First-principles data

In4TeSeS2 [R3m, rhombohedral] by HSE06+D3(BJ) -> electron effective mass 0.13 m_e
Ni4CoMn [Pmm2, orthorhombic] by vdW-DF2 -> magnetic moment 1.2 μB/atom
Co2NbSi2 [I4/mmm], +2.4% biaxial strain in the (100) plane by mBEEF -> density of states within about 0.2 eV of the Fermi level 0.444 states/eV per atom, energy relative to the unstrained cell 16.46 meV/atom, mean in-plane stress, positive in tension 8.956 GPa
AlHgSI [P3m1, trigonal] by DD-RSH-CAM -> computed smallest direct gap 2.089 eV
Ga4In3SbAs6 [Cm, monoclinic] by r2SCAN -> mean distance from the Sb site to its 4 nearest neighbours 2.724 Å
Mg4Rh3Ir [R-3m] by r2SCAN -> volume 15 Å³/atom
Pd3Pt [Cmmm, orthorhombic] by LDA -> volume 14 Å³/atom
CaGeO3 perovskite [Pnma], -0.5% uniaxial strain along [001] by r2SCAN+D3(BJ) (remark: without LO-TO splitting) -> highest zone-center phonon 809 cm-1
AlCr3 [Fm-3m, cubic] by SevenNet-0 (machine-learned potential) -> volume 12 Å³/atom
Ga2AgTa [P4/mmm, tetragonal] by rSCAN (remark: doubtful) -> mean Fermi velocity 7.016 10⁵ m/s
GaBNAs [Amm2] by r2SCAN+D3(BJ) -> volume 16 Å³/atom
SnCu5 [R32, rhombohedral] by HSE06 -> formation energy 0.0 eV/atom
Al4MgSr [P6/mmm, hexagonal], +1% uniaxial strain along [11-20] by PBEsol (remark: doubtful: the k-mesh, or the interpolation on it, may be too coarse) -> volume 22 Å³/atom
InPt2Mg [I4/mmm, tetragonal] by PET-OMat-S (machine-learned potential) -> lowest optical phonon at the zone centre (negative if imaginary) 72.83 cm⁻¹
Pb2SBr2 [R-3m, rhombohedral] by SCAN+rVV10 -> volume 31 Å³/atom
mercury(II) molybdate [C2/c, monoclinic], -2.4% biaxial strain in the (100) plane by HSE06 -> computed band gap 3.5 eV
InMnAgTe3 [P1, triclinic], +3% biaxial strain in the (100) plane by r2SCAN -> magnetic moment 0.0 μB/atom
B2NP [P3m1] by GFN1-xTB (tight binding) -> elastic constant C13 80.04 GPa, elastic constant C33 621.4 GPa, elastic constant C44 149.1 GPa, Poisson's ratio (Hill average) 0.184, Vickers hardness (empirical estimate) 26.31 GPa, longitudinal speed of sound in a polycrystal 12.08 km/s
AgLi2AsS4 [I-42m, tetragonal] by r2SCAN -> static dielectric constant 8
GaBAs2 [R3m, rhombohedral], at 2.5 GPa by r2SCAN (remark: without LO-TO splitting) -> highest zone-center phonon 661 cm-1
Pt2Mo [Immm, orthorhombic], -1% uniaxial strain along [100] by PET-OMat-S (machine-learned potential) (remark: without LO-TO splitting) -> highest zone-center phonon 178 cm-1
WHfSi [Fmmm, orthorhombic] by vdW-DF3-opt2 -> volume 16 Å³/atom
Co3Ge [Pm-3m, cubic] by PBEsol (remark: without LO-TO splitting) -> highest zone-center phonon 281 cm-1
InNaBr4 [I-4, tetragonal] by LDA -> volume 33 Å³/atom [experiment: InNaBr4 (P212121): volume = 32.80 Å³/atom (diffraction)]
BN [F-43m], -0.5% uniaxial strain along [111] by PBEsol -> lowest optical phonon at the zone centre (negative if imaginary) 1048 cm⁻¹, mean lattice thermal conductivity at 300 K 900.7 W/(m K), lattice thermal conductivity across the c axis at 300 K 890.3 W/(m K), lattice thermal conductivity along the c axis at 300 K 921.6 W/(m K), mean lattice thermal conductivity at 300 K with a single isotope of each element 1888 W/(m K) [experiment: unstrained BN (cubic, F-43m): thermal conductivity = 740 W/(m K) (296 K), thermal conductivity = 6 W/(cm K) (300 K), thermal conductivity = 6 W/(cm K) (polycrystal)]
Cu3Ga2YO6 [C2/m, monoclinic] by HSE06 -> energy of mixing from YCuO2 and GaCuO2 in the R-3m structure 54.24 meV/atom
scheelite lutetium niobate by MACE-MPA-0 (machine-learned potential) (remark: without LO-TO splitting) -> highest zone-center phonon 774 cm-1
SnHfTe4 [I-4, tetragonal] by LDA (remark: doubtful: it includes the strain energy of another functional's geometry) -> formation energy -0.1 eV/atom
Zn2YCaGe2 [P-3m1, trigonal], on the lattice of CaYCu2Ge2 by PBEsol -> density of states within about 0.2 eV of the Fermi level 0.372 states/eV per atom
Y4MgCaO8 [Amm2, orthorhombic] by HSE06 (remark: doubtful: it includes the strain energy of another functional's geometry) -> energy of mixing from CaY2O4 and MgY2O4 in the Cmcm structure 3.288 meV/atom
SnBaLi2Te2Se2 [Fmm2, orthorhombic], on the lattice of Li2SrSnTe2Se2 by r2SCAN (remark: without LO-TO splitting) -> highest zone-center phonon 342 cm-1
VAu [P4/nmm], at 16 GPa by r2SCAN+SOC -> magnetic moment 0.4 μB/atom